Computed values

Compound, Space group, Functional, Remark, Result, lab value
tetragonal CuPS₄Zn, "I4̄, #82", r²SCAN, -, heat of formation -0.50 eV atom⁻¹, -
cinnabar (mercury(II) sulfide), "P3₁21, #152", HSEsol, -, mean atomic volume 23.9 Å³ per atom, volume = 23.55 Å³/atom (diffraction)
hexagonal I₃La₈Ni₈, "P6̄m2, #187", r²SCAN, -, maximum atomic magnetic moment μ_max 0.06 μ_B; saturation magnetic polarisation Js 0.01 T; magnitude of the spin polarisation P at the Fermi energy 3 %; E(lowest non-FM order) − E(FM) 9 meV per magnetic atom, -
monoclinic FHgOTl, "P2₁/m, #11", HSE, -, computed band gap Eg 1.48 eV, -
monoclinic Nb₉Se, "C2/m, #12", r2SCAN+rVV10, -, mean atomic volume 17.8 Å³ per atom, -
trigonal HgP₂, "P3̄m1, #164", r2SCAN+D4, -, mean atomic volume 23.1 Å³ per atom, -
orthorhombic caustic soda, -, rev-vdW-DF2, -, computed band gap of the free-standing monolayer 2.54 eV, -
monoclinic ordered Hf₀.₅Ti₀.₅O₂, "P2/c, #13", r²SCAN, -, bulk modulus B0 166 GPa, "Hf0.5Ti0.5O2 (columbite-type (alpha-PbO2), disordered cations, Pbcn): bulk modulus = 147 GPa (ceramic, 300 K, high-pressure x-ray diffraction)"
LaAuSn, F-43m, r2SCAN+rVV10, -, bulk modulus B0 79 GPa, -
orthorhombic Al₂SiTm₅, "Fmmm, #69", GGA-PBEsol, -, energy to promote an f electron to empty band states (Hubbard-I limit) 4.4 eV, -
monoclinic Br₂Se₆, "C2, #5", r2SCAN+rVV10, -, net magnetic moment μ 0.00 μB/atom, -
KNb2O4, Pmm2, r2SCAN+rVV10, -, density ρ 4.78 g/cc; energy relative to the most stable decomposition products 48 meV per atom; atomization energy per atom 6.32 eV atom⁻¹, -
orthorhombic Cl₄CoLi₂, "Cmmm, #65", "PBEsol+DMFT at 600 K, paramagnetic", -, largest single-axis instantaneous local moment from dynamical mean-field theory 2.93 μ_B; largest persistent on-site moment along one axis in the paramagnetic DMFT solution 2.9 μ_B; DMFT band gap in the paramagnetic phase 4.5 eV, -
rhombohedral Fe₃La₃Mn₂O₁₂, "R3, #146", r²SCAN, the magnetic order is undecided, net magnetic moment μ 0.00 μB/atom, -
rhombohedral B₃Ir₂W, "R32, #155", r²SCAN, -, density ρ 15.55 g/cc; energy relative to the most stable decomposition products 151 meV per atom; atomization energy per atom 7.00 eV atom⁻¹; density of states at the Fermi energy 0.37 per eV per atom, -
triclinic KLuP₂S₆, "P1̄, #2", r²SCAN, -, heat of formation -1.05 eV atom⁻¹, -